First-principles data

At the r²SCAN level, La4Au3Zn4Si3 (space group Amm2) shows a mass per unit volume of 8.02 g/cm³, an energy above the convex hull of competing phases of 21 meV/atom and a DOS(EF) of 0.61 per eV per atom.

At the r²SCAN level, Mn5Ge3N8 (space group P1) shows an enthalpy of formation of -0.4 eV per atom.

According to r²SCAN+rVV10, cubic perovskite potassium trifluoronickelate has an energy of the lowest non-ferromagnetic order relative to the ferromagnetic state of -120 meV per magnetic atom.

According to r²SCAN+rVV10, Zr2Se3I (space group P21/m) has a calculated band-gap energy of 0.0 eV.

At the r²SCAN+U+rVV10 level, MgMnWBr7 (space group P2) shows an enthalpy of formation of -1.1 eV per atom.

According to r²SCAN+U+rVV10, FeSO4 (space group Pnma) has a volume of 12 Å³/atom. Experiment gives it a volume of 11.81 Å³/atom (293 K, diffraction).

At the r²SCAN level, KMn3O6 (space group C2/m) shows a mass per unit volume of 4.22 g/cm³, an energy above the convex hull of competing phases of 1 meV/atom and a cohesive energy of 4.84 eV per atom.

According to GGA-PBE, K2Cu2SnSe4 (space group Ibam) has a volume of 27 Å³/atom.

According to HSE, Ba2Cu(PO4)2 (space group C2/m) has an enthalpy of formation of -2.6 eV per atom.

According to GGA-PBE, SrZn2As2 (space group P-3m1) has an enthalpy of formation of -0.7 eV per atom.

According to r²SCAN, Li2Mn4CdP4 (space group P222) has a magnetic moment of 0.0 μB per atom.

At the GGA-PBE level, Ca2N (space group R-3m) shows an enthalpy of formation of -0.7 eV per atom.

At the r²SCAN level, Li2CdSi (space group F-43m) shows a K0 of 53 GPa.

At the r²SCAN+rVV10 level, SrSnP2Se6 (space group Pc) shows a mass per unit volume of 4.69 g/cm³, an energy above the convex hull of competing phases of 7 meV/atom and a cohesive energy of 3.59 eV per atom.

At the r²SCAN+U level, Ba2Co2O5 (space group P21/c) shows an enthalpy of formation of -2.0 eV per atom.

According to GGA-PBE, Li3U2Sb3 (space group P63/mcm) has a calculated band-gap energy of 0.0 eV.

At the r²SCAN level, Cs2AgSbBr6 double perovskite (space group Fm-3m) shows a K0 of 25 GPa.

At the optB86b-vdW level, ZrBr2Cl (space group C2/m) shows a volume of 28 Å³/atom.

At the rev-vdW-DF2 level, RbC8I (space group Imm2) shows a magnetic moment of 0.0 μB per atom.

At the PBE0 level, LiMgF3 (space group C2/m) shows a magnetic moment of 0.0 μB per atom.

At the r²SCAN level, LaVOTe2 (space group C2/m) shows an enthalpy of formation of -1.9 eV per atom.

According to r²SCAN+rVV10, SnCl2F2 (tin(IV) dichloride difluoride) (space group I4/mmm) has a volume of 24 Å³/atom.

At the r²SCAN+D4 level, Ge2S3I2 (space group P-3) shows a calculated band-gap energy of 2.7 eV.

According to GGA-PBE, LiGdSiO4 (space group I-4) has a magnetic moment of 0.0 μB per atom.